DFT results

1. cubic SnO2(001) (Fd-3m, #227), thickness t = 4.5 Å: LAK theoretical minimum vertical band gap 1.791 eV; vs experiment: bulk SnO2 (P42/mnm): band gap = 3.6 eV (300 K, optical)
2. trigonal Ag2TeI6 (P-31m, #162): HSE06+D3 theoretical minimum vertical band gap 2.142 eV
3. tetragonal MgZnS2(110) (I-42d, #122), thickness t = 7.8 Å: HISS theoretical minimum vertical band gap 4.556 eV
4. Zn3S2Te (Imm2): HSEsol theoretical minimum vertical band gap 2.009 eV